DFT results

According to a Pourbaix diagram (r2SCAN+rVV10, with tabulated energies of ions and oxides), PtIrSbTe2 (Pna21) has a largest thermodynamic driving force for aqueous decomposition at pH 13 over the −0.7 to 0.7 V potential window of 0.69 eV per atom.
At the a Pourbaix diagram (r2SCAN+rVV10, with tabulated energies of ions and oxides) level, IrSbTe (P2_13) shows a largest thermodynamic driving force for aqueous decomposition at pH 13 over the −0.7 to 0.7 V potential window of 0.76 eV per atom.